formula, space group, system, method, remark, result, lab value
zinc iodide, -, 2D sheet, vdW-DF-C09, -, lowest Γ-point phonon frequency excluding acoustic modes (imaginary reported as negative) 36.95 1/cm, -
2H-WS2, P63/mmc, -, rev-vdW-DF2, -, unit-cell parameter a 3.170 Å; c-axis lattice parameter 12.40 Å; calculated density 7.633 g cm⁻³; mean distance to the closest neighbouring atom 2.416 Å; shortest interatomic distance involving W 2.416 Å, "a = 3.16, c = 12.3 Å (C7), density = 7.732 g/cm³ (tungstenite, calculated from X-ray cell)"
ordered Ca0.5Sr0.5SnO3, "Pmm2, No. 25", -, PBE, -, elastic Debye temperature θD 471.5 K, -
antifluorite magnesium plumbide, -, at 8 GPa, PBEsol, -, mean atomic volume 22.8 Å³ per atom, Mg2Pb (Fm-3m) at ambient pressure: volume = 26.62 Å³/atom (diffraction)
nickeline (NiAs), P63/mmc, at 2.5 GPa, PBE, -, lowest Γ-point phonon frequency excluding acoustic modes (imaginary reported as negative) 113.7 1/cm, -
AuKTe5, "Ibam, No. 72", -, LDA, doubtful: it relaxed to a cell whose proportions differ from the given one's by over 8%, ΔEf -0.16 eV atom⁻¹, -
CuPt-ordered GaP0.5As0.5, "R3m, No. 160", -1.5% uniaxial strain along [0001], PBE, -, mean atomic volume 22.0 Å³ per atom, -
ordered In0.75Ga0.25P, "Pmmm, No. 47", -, PBE, -, electronic DOS in a window of about ±0.2 eV centered on the Fermi energy 0.357 states/eV per atom, -
CuAgCs2O2, "C2/m, No. 12", -, PBEsol, -, mean atomic volume 27.2 Å³ per atom, -
tin telluride, -, 2D sheet, PET-MAD-S 1.6 (machine-learned potential), -, average in-plane Young's modulus Y2D 21.46 N/m, -
TiZr5N6, "C2/m, No. 12", "+4.5% uniaxial strain along [001], other dimensions held", r2SCAN+rVV10, -, calculated band-gap energy 0.00 eV, -
ZrHfCN, "P4/mmm, No. 123", at 4.5 GPa, PET-MAD-S 1.6 (machine-learned potential), -, lowest Γ-point phonon frequency excluding acoustic modes (imaginary reported as negative) 168.7 1/cm, -
MoNbS4, "R3m, No. 160", -, LDA, -, electronic DOS in a window of about ±0.2 eV centered on the Fermi energy 0.416 states/eV per atom, -
In3AlNSb3, "R3m, No. 160", +1.2% biaxial strain in the (0001) plane, PET-MAD-S 1.6 (machine-learned potential), -, mean atomic volume 27.8 Å³ per atom, -
Na2ThF6, P-62m, -, HSE06, -, calculated minimum direct energy gap 9.235 eV, -
AsAl2BN4, "Cm, No. 8", at 4 GPa, PBEsol, -, longest Al–neighbour distance in the first coordination sphere 1.918 Å; (V − V0)/V0 -2.054 %, -
Sb3N5, Imm2, -, PBEsol, doubtful: it relaxed to a cell whose proportions differ from the given one's by over 8%, mean atomic volume 12.8 Å³ per atom, -
Ti2SiGe, Pmmm, at 10 GPa, PBE, -, longest Si–neighbour distance in the first coordination sphere 2.835 Å; (V − V0)/V0 -7.083 %, -
FeCo, "Pm-3m, No. 221", -1% uniaxial strain along [111], EAM (force field), -, mean atomic volume 11.3 Å³ per atom, unstrained FeCo (Pm-3m): volume = 11.66 Å³/atom (diffraction)
VNbO4, "Cmmm, No. 65", "+2.25% uniaxial strain along [001], other dimensions held", PBEsol, -, electronic DOS in a window of about ±0.2 eV centered on the Fermi energy 0.633 states/eV per atom; spin polarization around the Fermi energy 85.86 %; highest spin moment of any atom 1.572 μ_B; E_strained − E_unstrained 5.760 meV/atom; σ_uniaxial (tensile > 0) 7.585 GPa, -
PdLi2H4, "I4/mmm, No. 139", -, PET-OMat-S (machine-learned potential), -, bulk elastic modulus 32 GPa, -
FeNi6Al, P4/mmm, -, SevenNet-0 (machine-learned potential), without LO-TO splitting, maximum zone-center phonon frequency (no LO-TO splitting) 334 1/cm, -
PbSiN2, "P3m1, No. 156", -, r2SCAN+rVV10, doubtful: the cell is unstable against strain in DFT, elastic stiffness coefficient c11 278.3 GPa; elastic stiffness coefficient c12 88.10 GPa; elastic stiffness coefficient c13 3.86 GPa; elastic stiffness coefficient c33 48.66 GPa; elastic stiffness coefficient c44 -9.05 GPa, -
B4N3Sb, "P-6m2, No. 187", -, r2SCAN+D3(BJ), -, mean atomic volume 12.7 Å³ per atom, -